[optB88-vdW] 1T-NbTe2 in P-3m1, +1.12% shear, axes [1-100] and [0001]: lowest Γ-point phonon frequency excluding acoustic modes (imaginary reported as negative) = 106.5 cm-1
[PBE] rosiaite-type PbSb2O6, under 6 GPa: lowest Γ-point phonon frequency excluding acoustic modes (imaginary reported as negative) = 91.03 cm-1, direction-averaged optical dielectric constant = 4.530, n_avg (long-wavelength limit, mean over directions) = 2.128 [measured: PbSb2O6 (P-31m) at ambient pressure: refractive index 2.092 (at 589 nm, in the basal plane, immersion in Cargille liquids)]
[MACE-MPA-0 (machine-learned potential)] CaCo2ZrO6 in R32, under 3 GPa: volume = 10 Å³/atom
[BLYP+D3(BJ)] Cu2InGaO4 in P-6m2: volume = 13 Å³/atom